Computed values

Task: estimate the LDA result for cubic CdNi2Sc (Fm-3m).
Answer: formation energy -0.35 eV/atom

Q: What does MVS give for tetragonal Ca2HFBr2 (P-4m2)?
A: The hole mass (harmonic mean over directions) is 2.053 m_e.

Task: estimate the PET-OMat-S+D3(BJ) (machine-learned potential) result for monoclinic CH7P7O4 (Pc) (+2% biaxial strain in the (100) plane).
Answer: energy relative to the unstrained cell 0.957 meV/atom and mean in-plane stress, positive in tension 0.460 GPa

Q: What does mBEEF give for tetragonal Al4FeCr3 (P4/mmm) (remark: not the ground state)?
A: The formation energy is -0.20 eV/atom.

Task: estimate the mBEEF result for monoclinic IrBa3O6 (C2/m) (+1.2% biaxial strain in the (010) plane).
Answer: largest spin moment on one atom 1.582 μB

Task: estimate the rev-vdW-DF2 result for monoclinic tantalum tetrachloride (TaCl4) (C2/m).
Answer: computed smallest direct gap 1.114 eV

Task: estimate the SG4 result for trigonal ytterbium oxysulfide (Yb2O2S) (P-3m1).
Answer: volume 15.0 Å³/atom

Task: estimate the HSE06 result for orthorhombic AlGa2As3 (Cmc2_1) (Cmc21 order with 33% unlike pairs).
Answer: computed band gap 1.71 eV

Task: estimate the AM05+SOC result for UWB4 (Cmmm).
Answer: magnetic moment 0.06 μB/atom

Task: estimate the PBEsol result for GdNi4Ga2Al (R-3m).
Answer: computed band gap 0.00 eV

Q: What does PET-MAD-S 1.6 (machine-learned potential) give for rhombohedral In4GaP4Bi (R3m) (-1% biaxial strain in the (0001) plane)?
A: The volume is 26.3 Å³/atom.

Task: estimate the rev-vdW-DF2 result for trigonal Sn2S3Se (P3m1).
Answer: computed band gap 0.51 eV

Q: What does PBEsol give for hexagonal PdCaO3 (P6_3/mmc)?
A: The computed smallest direct gap is 1.550 eV.

Q: What does HISS give for tetragonal Mo2TaB2 (P4/mbm) (+2.4% biaxial strain in the (001) plane)?
A: The computed band gap is 0.00 eV.

Task: estimate the EAM (force field) result for monoclinic Au2Ni (C2/m) (at 8 GPa).
Answer: volume 14.4 Å³/atom

Q: What does SCAN+rVV10 give for tetragonal Ga2Ag2Y (I4/mmm) (at 7.5 GPa)?
A: The density of states within about 0.2 eV of the Fermi level is 0.473 states/eV per atom.

Task: estimate the sX-LDA result for B-vanadium pentoxide (C2/c).
Answer: computed band gap 2.46 eV
As measured, V2O5 (orthorhombic layered (Pmmn)) has an optical gap of 2.3 eV (single crystal, 300 K, transmission EELS).

Q: What does r²SCAN give for tetragonal SbAsSe (P4/nmm)?
A: The density of states within about 0.2 eV of the Fermi level is 0.327 states/eV per atom.

Q: What does GFN1-xTB (tight binding) give for PbSiGe6 (I-4) (-1.5% biaxial strain in the (110) plane)?
A: The density of states within about 0.2 eV of the Fermi level is 0.044 states/eV per atom, the energy relative to the unstrained cell is 4.260 meV/atom and the mean in-plane stress, positive in tension is -1.704 GPa.

Task: estimate the r²SCAN result for hexagonal germanium (Ge) (P6/mmm).
Answer: volume 18.6 Å³/atom
In experiments on Ge (Fd-3m), the volume is 22.63 Å³/atom (diffraction).

Task: estimate the PBEsol result for monoclinic MnZrO4 (P2_1/c) (on the lattice of TiMnO4).
Answer: hole mass (harmonic mean over directions) 2.500 m_e and largest spin moment on one atom 2.474 μB

Task: estimate the optB88-vdW result for tetragonal tungsten trioxide (WO3) (P-42_1m) (-2.4% uniaxial strain along [001], other dimensions held) (remark: doubtful).
Answer: hole mass (harmonic mean over directions) 1.694 m_e

Q: What does HLE17 give for rhombohedral In2Cu2Pd3 (R-3m) (+1% biaxial strain in the (0001) plane)?
A: The density of states within about 0.2 eV of the Fermi level is 0.327 states/eV per atom.

Q: What does WC give for rhombohedral NaBrF2 (R-3m) (-1.2% biaxial strain in the (0001) plane)?
A: The volume is 18.5 Å³/atom.

Q: What does vdW-DF-C09 give for rhombohedral Ga6InN5As2 (R3m) (remark: doubtful: it includes the strain energy of another functional's geometry)?
A: The formation energy is -0.40 eV/atom.

Q: What does PBEsol give for CSe2 (Pa-3) (at 3 GPa)?
A: The computed band gap is 1.97 eV.

Task: estimate the r²SCAN+rVV10 result for monoclinic HfGe2SSe5 (Cm).
Answer: computed smallest direct gap 0.525 eV

Q: What does rev-vdW-DF2 give for trigonal MoSn2S2Se4 (P3m1)?
A: The density of states within about 0.2 eV of the Fermi level is 0.369 states/eV per atom.

Task: estimate the rev-vdW-DF2 result for InSbSe (Cm).
Answer: electron effective mass 0.26 m_e

Q: What does MACE-MPA-0 (machine-learned potential) give for orthorhombic Ca2MgSbBi (Cmc2_1)?
A: The shear modulus (Hill average) is 21.78 GPa, the Young's modulus (Hill average) is 54.03 GPa, the Poisson's ratio (Hill average) is 0.240, the longitudinal speed of sound in a polycrystal is 3.683 km/s, the transverse speed of sound in a polycrystal is 2.154 km/s and the elastic Debye temperature is 226.9 K.

Q: What does PBEsol give for CeIr3 (R-3m) (+1.6% uniaxial strain along [11-20])?
A: The volume is 17.5 Å³/atom.
As measured, unstrained CeIr3 (R-3m) has a volume of 17.65 Å³/atom (diffraction).

Q: What does LDA give for monoclinic InCd2NaS4 (Cm) (on the lattice of AgCd2InS4)?
A: The computed band gap is 1.23 eV.